Simulation summary

[PET-OMAD-S (machine-learned potential)] rhombohedral Na2SiMoO6 in R-3: atomic volume = 9.9 Å³ per atom
[LDA] rocksalt sodium fluoride in Fm-3m, (111) in-plane biaxial strain of +1.5%: theoretical E_gap = 6.55 eV [measured: unstrained NaF (Fm-3m): band gap = 11.5 eV]
[WC] cubic manganese disulfide (MnS2) in Fd-3m, uniaxial strain ∥ [111]: +1.5%: net magnetization = 0.94 μB per atom
[HSE06@PBE] 2H-WSSe, (0001) in-plane biaxial strain of -1%: theoretical E_gap = 1.39 eV [measured: WSSe (P3m1): optical gap = 1.9 eV (film, 1 layer, 0 K, photoluminescence)]
[PET-OMAD-S+D3(BJ) (machine-learned potential)] InGa3SeS3 in P3m1: C44 = 12.71 GPa, ν (Hill average) = 0.267
[PBEsol] rhombohedral LaAl2GaO6 in R3: enthalpy of formation = -2.81 eV/atom
[PBE] Pr2Cr3CoGe4 in P-4m2: enthalpy of formation = -0.41 eV/atom
[r2SCAN] rhombohedral CaCo2SnO6 in R32 (remark: doubtful: it includes the strain energy of another functional's geometry): enthalpy of formation = -1.71 eV/atom
[PBE] cubic ordered InSb0.25As0.75 in P-43m: atomic volume = 31.6 Å³ per atom
[PBE] orthorhombic Sn2GeSiO8 in Pmmm, uniaxial strain ∥ [100]: +0.8%: longest Si–X distance (X = first-shell neighbor) = 1.951 Å, average transverse strain = -0.297 %
[PBE+U] monoclinic LiYFeF6 in Cc: net magnetization = 0.44 μB per atom
[PBEsol] orthorhombic CsInCl2 in Cmcm: electron effective mass = 0.73 m0
[r2SCAN] tetragonal GeSc2Se2Te2 in I-4m2, (001) in-plane biaxial strain of -2.4%: ε_⊥ (normal to the (001) plane) = 0.730 %
[r2SCAN] tetragonal ordered W0.5Mo0.5O3 in P4cc: lattice parameter a = 5.198 Å, lattice parameter c = 8.034 Å, theoretical density = 5.750 g/cm³, mean nearest-neighbour (NN) spacing = 1.812 Å
[PBE] B2 ruthenium aluminide in Pm-3m (remark: without LO-TO splitting): maximum zone-center phonon frequency (no LO-TO splitting) = 309 1/cm
[WC] PtNiO2 in R-3m (remark: not the ground state; doubtful): average v_F = 3.722 10⁵ m/s
[WC] monoclinic Hf3Ta5Si8 in Pm: enthalpy of formation = -0.61 eV/atom
[PET-OMAD-S (machine-learned potential)] rhombohedral TiVCN in R3m: enthalpy of formation = -1.19 eV/atom
[rSCAN] monoclinic Pt2Ni2GeSi3 in Pm, uniaxial strain ∥ [100]: +2%: near-Fermi-level density of states (DOS, window half-width ≈ 0.2 eV) = 0.241 states/eV per atom
[PBEsol] rhombohedral Hf5CN4 in R-3m, (0001) in-plane biaxial strain of +3%: atomic volume = 11.9 Å³ per atom
[PBEsol] monoclinic ordered Hf0.25Zr0.75O2 in P2: electron effective mass = 1.46 m0
[PBEsol] tetragonal AgIn2Sn2 in I4mm, under biaxial strain of -2.25% in the (001) plane, other dimensions fixed: mean nearest-neighbour (NN) spacing = 3.053 Å, distance from tin to the closest atom in its first coordination shell = 2.998 Å, longest Sn–X distance (X = first-shell neighbor) = 3.353 Å
[PBEsol] cubic Au3Cu in Pm-3m, uniaxial strain ∥ [001]: +1%: average v_F = 8.230 10⁵ m/s, E(ε) − E(0) = 0.222 meV/atom, longitudinal stress in uniaxial tension (+) or compression (−) = 0.623 GPa
[PBE] SnSi5C2 in Cm, +3% biaxial strain in the (001) plane: near-Fermi-level density of states (DOS, window half-width ≈ 0.2 eV) = 0.087 states/eV per atom, E(ε) − E(0) = 19.18 meV/atom, avg. in-plane stress (+ = tension) = 6.032 GPa